Calculated properties

At the DD-r²SCANH level, a neutral fluorine-site vacancy (5-fold site) in trigonal Be2 F8 Na1 Rb3 (P-3m1) (28-site supercell) shows a theoretical largest energy gap near the Fermi level of 7.153 eV, a theoretical HOMO-LUMO gap of 3.531 eV, a net spin magnetization integrated over the cell of 1 μ_B and a highest spin moment of any atom of 0.049 μ_B.
At the evGW0@r²SCAN level, scheelite-type yttrium orthovanadate shows a theoretical largest energy gap near the Fermi level of 5.459 eV and a theoretical HOMO-LUMO gap of 5.459 eV. As measured, YVO4 (I41/amd) has a band gap of 3.7 eV (host lattice of activated phosphor).
According to HSE06 hybrid DFT, tetragonal Al2 Be1 Te4 (I-4) has a theoretical largest energy gap near the Fermi level of 2.502 eV and a theoretical HOMO-LUMO gap of 2.502 eV.
At the B1WC level, tetragonal Ge1 O8 Ti1 Zr2 (I-4) shows a theoretical largest energy gap near the Fermi level of 4.793 eV and a theoretical HOMO-LUMO gap of 4.793 eV.
At the HSE06 hybrid DFT level, a bismuth-for-sulfur substitution in trigonal Cd5 Mg1 S1 Te5 (P3m1) (1 in every 4 substituted) (remark: doubtful) shows a theoretical largest energy gap near the Fermi level of 0.603 eV.
According to AK13, V substituting for Ag (site 1 of 2) in Ag3PSe4 (Pmn21) (16.7% V) has a theoretical largest energy gap near the Fermi level of 0.270 eV and a theoretical HOMO-LUMO gap of 0.270 eV.
According to HSE06 hybrid DFT, a silicon-for-indium substitution in chalcopyrite silver indium selenide (1 in every 10 substituted) has a theoretical largest energy gap near the Fermi level of 0.945 eV and a theoretical HOMO-LUMO gap of 0.000 eV. When undoped AgInSe2 (chalcopyrite, I-42d) is measured, the band gap is 1.2 eV (298 K).
At the MS-B86bl level, tetragonal Cs1 K1 Mg2 Sb2 (P4mm) shows a theoretical largest energy gap near the Fermi level of 1.334 eV and a theoretical HOMO-LUMO gap of 1.334 eV.
At the HSE06 hybrid DFT level, GeSi4C5 (C2) shows a theoretical largest energy gap near the Fermi level of 1.593 eV and a theoretical HOMO-LUMO gap of 1.593 eV.
According to B3LYP, rhombohedral calcium stannate (R-3) has a theoretical largest energy gap near the Fermi level of 5.171 eV and a theoretical HOMO-LUMO gap of 5.171 eV. Experimentally, it has a band gap of 4.4 eV (powder, optical absorption).
According to HSE06 hybrid DFT, Si substituting for B in LaBS3 (C2/m) (1 in 8) has a theoretical largest energy gap near the Fermi level of 2.632 eV and a theoretical HOMO-LUMO gap of 0.000 eV. As measured, undoped LaBS3 (Pna21) has a band gap of 3.18 eV.
At the r2SCAN meta-GGA level, monoclinic ordered Mg0.875Zn0.125O (Cm) shows a theoretical largest energy gap near the Fermi level of 3.510 eV and a theoretical HOMO-LUMO gap of 3.510 eV.
At the DFT-LDA level, a neutral nitrogen-site vacancy in cubic N12 P6 Se1 Zn4 (I-43m) (46-site supercell) (remark: doubtful) shows a theoretical largest energy gap near the Fermi level of 1.610 eV.
According to HSE06 hybrid DFT, Be substituting for Al in Ga3AlAs2Sb2 (Cmm2) (1 in 4) has a theoretical largest energy gap near the Fermi level of 0.721 eV and a theoretical HOMO-LUMO gap of 0.000 eV.
At the MN12-SX level, stannite-type Cu2CdGeTe4 shows a theoretical largest energy gap near the Fermi level of 0.714 eV and a theoretical HOMO-LUMO gap of 0.511 eV.
At the HSE06 hybrid DFT level, a phosphorus-for-nitrogen substitution (6-fold site) in hexagonal N3 Y1 Zn3 (P63/mmc) (1 in every 18 substituted) shows a theoretical largest energy gap near the Fermi level of 1.708 eV and a theoretical HOMO-LUMO gap of 1.708 eV.